DFT results

- ZnSe: GAM atomic volume 24.8 A^3/atom [experiment: volume 22.55 Å³/atom (diffraction)]
- ZrSc2N2 (Immm, #71): HISS atomic volume 14.0 A^3/atom
- CuO (F-43m, #216), +1.2% [110] uniaxial strain: LDA atomic volume 10.7 A^3/atom [experiment: unstrained CuO (C2/c): volume 9.85 Å³/atom (diffraction)]
- FeSi (Pm-3m, #221): MS-B86bl atomic volume 10.2 A^3/atom
- Ta2O5 (C2/m, #12), under biaxial strain of +1% in the (100) plane: r²SCAN atomic volume 17.8 A^3/atom [experiment: unstrained Ta2O5 (Pmmm): volume 12.73 Å³/atom (diffraction)]
- Ag2GeTe3 (Cm, #8): r²SCAN atomic volume 31.4 A^3/atom
- BeCd2SeTe2 (Imm2, #44): r²SCAN atomic volume 28.5 A^3/atom
- ScSe (F-43m, #216): MS-PBEl atomic volume 28.1 A^3/atom [experiment: ScSe (Fm-3m): volume 20.09 Å³/atom (diffraction)]
- Ga2InB2Sb5 (R3m, #160): BEEF-vdW atomic volume 26.8 A^3/atom
- V3S2 (I4/mmm, #139), pressure: 3 GPa: rVV10 atomic volume 14.6 A^3/atom
- NiIrMo2 (Cmmm, #65): GGA-PBEsol atomic volume 13.8 A^3/atom
- zinc-blende GaN (F-43m), at 12 GPa: r²SCAN atomic volume 10.8 A^3/atom [experiment: GaN (P63mc) at ambient pressure: volume 11.52 Å³/atom (diffraction)]
- Ga3InN3As (P3m1, #156): SCAN+rVV10 (remark: doubtful: the cell isn't fully relaxed) atomic volume 14.9 A^3/atom
- AuMoZr2 (P4/mmm, #123): OFR2 atomic volume 18.8 A^3/atom
- Ra3BaF8 (Pm-3m, #221): r²SCAN atomic volume 21.3 A^3/atom
- InN (F-43m, #216): r2SCAN+D4 atomic volume 15.5 A^3/atom [experiment: InN (P63mc): volume 15.39 Å³/atom (diffraction)]
- TiHfO4 (C2/m, #12): GGA-PBEsol atomic volume 12.7 A^3/atom
- Ga3RuMg2 (R-3m, #166): OFR2 atomic volume 16.1 A^3/atom
- AlZn2Nb (P4/mmm, #123): SevenNet-l3i5 (machine-learned potential) atomic volume 15.5 A^3/atom
- Al2GaInP4 (P-4m2, #115): PET-MAD-S 1.6 (machine-learned potential) atomic volume 21.7 A^3/atom
- Cd3Mg2Se5 (R-3m, #166): optB88-vdW atomic volume 22.4 A^3/atom
- KCsBr2 (R-3m, #166), pressure: 2 GPa: PET-MAD-S 1.6 (machine-learned potential) atomic volume 37.4 A^3/atom
- Ba2AsCl (R-3m): PET-OMAD-S (machine-learned potential) atomic volume 35.4 A^3/atom
- YScSe2 (R3m): optB86b-vdW atomic volume 22.0 A^3/atom